{"compound": "CaAuAs", "space_group": "P-6m2", "system": "+1.5% [1-100] uniaxial strain", "method": "PET-MAD-S 1.6 (machine-learned potential)", "remark": "without LO-TO splitting", "top optical phonon [cm⁻¹]": 160}
{"compound": "Zr3In", "space_group": "P63/mmc", "method": "PBEsol", "remark": "without LO-TO splitting", "top optical phonon [cm⁻¹]": 202}
{"compound": "ordered Zn0.2Cd0.8S0.2Se0.8", "space_group": "Imm2", "system": "strained +4.5% in shear between [100] and [010]", "method": "Stillinger-Weber (force field)", "remark": "without LO-TO splitting", "top optical phonon [cm⁻¹]": 411}
{"compound": "In2GaN3", "space_group": "P-3m1", "system": "-0.75% [0001] uniaxial strain", "method": "r2SCAN", "remark": "without LO-TO splitting", "top optical phonon [cm⁻¹]": 589}
{"compound": "NbWO5", "space_group": "Amm2", "method": "PET-MAD-S 1.6 (machine-learned potential)", "remark": "without LO-TO splitting", "top optical phonon [cm⁻¹]": 738}
{"compound": "ordered Ga0.75Al0.25P0.75Sb0.25", "space_group": "Amm2", "method": "HSE06", "remark": "without LO-TO splitting", "top optical phonon [cm⁻¹]": 398}
{"compound": "In3Al2P2Sb3", "space_group": "R3m", "system": "+1.5% biaxial strain in the (0001) plane", "method": "r2SCAN", "remark": "without LO-TO splitting", "top optical phonon [cm⁻¹]": 417}
{"compound": "KLaSi2O6", "space_group": "Fm-3m", "method": "r²SCAN+D3(BJ)", "remark": "without LO-TO splitting", "top optical phonon [cm⁻¹]": 833}
{"compound": "Li2TlGaTe4", "space_group": "I-4", "system": "+1% [001] uniaxial strain", "method": "PBEsol", "remark": "without LO-TO splitting", "top optical phonon [cm⁻¹]": 345}
{"compound": "orthorhombic SiS2", "space_group": "Ibam", "method": "HSE06+D3", "remark": "without LO-TO splitting", "top optical phonon [cm⁻¹]": 637, "measured": "highest zone-centre phonon 630 cm⁻¹ (bulk chain structure of edge-sharing tetrahedra, Raman)"}
{"compound": "Zr2Zn3Ge", "space_group": "Pmm2", "method": "HSE06", "remark": "without LO-TO splitting", "top optical phonon [cm⁻¹]": 269}
{"compound": "TaMo3Se7Te", "space_group": "P3m1", "system": "under 1.5 GPa pressure", "method": "rVV10", "remark": "without LO-TO splitting", "top optical phonon [cm⁻¹]": 322}
{"compound": "Ta3GaC", "space_group": "Cmcm", "method": "PBEsol", "remark": "without LO-TO splitting", "top optical phonon [cm⁻¹]": 730}
{"compound": "CoSn2 (cobalt distannide)", "space_group": "Fm-3m", "system": "(001) plane strained biaxially by +1%", "method": "MACE-MPA-0 (machine-learned potential)", "remark": "without LO-TO splitting", "top optical phonon [cm⁻¹]": 182}
{"compound": "Cu3Au-type VIr3", "method": "HSE06", "remark": "without LO-TO splitting", "top optical phonon [cm⁻¹]": 196}
{"compound": "Sc2TiZnC", "space_group": "P4/mmm", "method": "HSE06", "remark": "without LO-TO splitting", "top optical phonon [cm⁻¹]": 562}